First-principles data

As measured, GeO2 (P42/mnm) has a bulk modulus of 247 GPa (powder, diamond-anvil X-ray diffraction).
Q: What does RPBE give for α-cristobalite GeO2 (P41212)?
A: The bulk modulus is 25 GPa.

Q: What does PBE give for MnRuPtCo (P4mm) (remark: not the ground state)?
A: The net spin moment is 1.16 μB/atom.

Task: estimate the r²SCAN+D3(BJ)-ATM result for ZrPtS4 (P2/m).
Answer: volume per atom 20.9 Å³/atom

Q: What does PBE give for Pd₃Ru₂PtSi₃ (Amm2) (+2% isotropic strain within the (001) plane)?
A: The average DOS within approximately ±0.2 eV of the Fermi level is 0.575 states/eV per atom, the E(ε) − E(0) is 6.177 meV atom⁻¹ and the average of the two in-plane principal stresses (tension taken as positive) is 3.366 GPa.

When Pb2SO5 (C2/m) is measured, the volume is 15.39 Å³/atom (diffraction).
Task: estimate the r²SCAN+rVV10 result for Pb₂SO₅ (C2/m).
Answer: volume per atom 15.3 Å³/atom

Q: What does PBE+D3(BJ) give for HfZrS₄ (C2/m) (-1% isotropic strain within the (100) plane)?
A: The volume per atom is 21.3 Å³/atom.

Task: estimate the PW91 result for rutile SnO2 (P42/mnm) (+3% biaxial strain in the (001) plane, other dimensions held).
Answer: E(ε) − E(0) 21.04 meV atom⁻¹ and average of the two in-plane principal stresses (tension taken as positive) 7.968 GPa

Task: estimate the PBE result for W₃MoO₁₂ (Pmm2) (+2.4% [010] uniaxial strain).
Answer: unit-cell parameter a 5.286 angstrom, cell length b 10.96 angstrom, unit-cell parameter c 3.993 angstrom, theoretical density 6.028 g/cm3, avg. NN distance rNN 1.838 angstrom and minimum first-shell distance around O 1.720 angstrom

Task: estimate the r2SCAN result for SrCdVO4 (I4mm).
Answer: average DOS within approximately ±0.2 eV of the Fermi level 0.272 states/eV per atom, spin polarisation in the vicinity of the Fermi level 98.83 % and maximum local spin moment 0.796 μB

As measured, KBiO3 (phase not stated) has a band gap of 2.04 eV.
Q: What does HSE06 give for cubic perovskite KBiO3 (Pm-3m)?
A: The calculated energy gap is 0.00 eV.

Experiment gives PbTe (Fm-3m) a formation enthalpy of -16.4 kcal/mol (298 K).
Q: What does PBE give for zinc-blende PbTe (F4̄3m)?
A: The enthalpy of formation is -0.21 eV atom⁻¹.

Q: What does LDA give for Mg₂SeTe (R3m)?
A: The volume per atom is 29.3 Å³/atom.

Q: What does PBEsol give for ScInN2 (R-3m) (-3% uniaxial strain along [0001])?
A: The unit-cell parameter a is 3.270 angstrom, the unit-cell parameter c is 15.08 angstrom, the theoretical density is 6.696 g/cm3, the avg. NN distance rNN is 2.250 angstrom, the minimum first-shell distance around Sc is 2.231 angstrom and the d_max from Sc to its first coordination shell is 2.231 angstrom.

Task: estimate the PBEsol result for perovskite SrMoO₃ (Pm3̄m).
Answer: volume per atom 12.3 Å³/atom

Q: What does PET-OMat-S (machine-learned potential) give for ScMn₆Sn₃Si₃ (P6̄m2) (+1.2% isotropic strain within the (0001) plane)?
A: The volume per atom is 15.5 Å³/atom.

Q: What does LDA give for Ba₂YBiO₆ (P4/mmm) (remark: doubtful)?
A: The average electron effective mass is 0.35 m_0.

Q: What does RPBE give for Sc₂O₂Se (I4/mmm)?
A: The volume per atom is 15.5 Å³/atom.

Q: What does PBE give for Ag3Cu3AlSn (Pm) (+2.4% biaxial strain in the (001) plane)?
A: The average DOS within approximately ±0.2 eV of the Fermi level is 0.286 states/eV per atom.

Task: estimate the PBE+U result for FeOsO₄ (C2/m).
Answer: unit-cell parameter a 9.549 angstrom, cell length b 5.767 angstrom, unit-cell parameter c 4.774 angstrom and lattice parameter β (conventional cell) 93.60 degrees

Q: What does r²SCANh give for ScIn₂GaO₆ (R3)?
A: The calculated energy gap is 3.58 eV.

Q: What does SevenNet-0 (machine-learned potential) give for LuScSi2O7 (C2/m) (C2 order with 67% unlike pairs)?
A: The enthalpy of formation is -3.26 eV atom⁻¹.

Q: What does PBE give for YScInN₃ (P3m1)?
A: The volume per atom is 13.1 Å³/atom.

Task: estimate the AM05 result for LaKO2 (P63/mmc) (at 1.5 GPa).
Answer: calculated energy gap 1.40 eV

Q: What does r2SCAN give for B2 ZrRu (remark: without LO-TO splitting)?
A: The highest Γ-point phonon frequency is 187 1/cm.

Task: estimate the PW91 result for NaAlSi (P4/nmm) (constrained to the NaAlGe lattice) (remark: doubtful).
Answer: average DOS within approximately ±0.2 eV of the Fermi level 0.129 states/eV per atom

Task: estimate the PBE+U result for Mg₂MnMoO₆ (P2₁/c).
Answer: net spin moment 0.50 μB/atom

Task: estimate the PBE result for HfMoO₅ (Pmn2₁).
Answer: volume per atom 14.5 Å³/atom

As measured, AlP (F-43m) has a bulk modulus of 95 GPa.
Q: What does r²SCAN+D3(BJ) give for zinc-blende AlP (F-43m)?
A: The bulk modulus is 93 GPa.

Task: estimate the PET-MAD-S 1.6 (machine-learned potential) result for Ge3Si (Cm) (-1.5% biaxial strain in the (001) plane).
Answer: E(ε) − E(0) 4.325 meV atom⁻¹ and average of the two in-plane principal stresses (tension taken as positive) -2.115 GPa

Task: estimate the AM05 result for Hg₆S₅Se (P3m1).
Answer: calculated energy gap 0.00 eV

Task: estimate the r²SCAN+rVV10 result for H2SeO4 (P212121) (+1% uniaxial strain along [010], other dimensions held).
Answer: average electron effective mass 0.61 m_0

Q: What does AM05 give for Pb2ZrTiO6 (P4/mmm)?
A: The mh* (harmonic average over directions) is 0.444 m_0.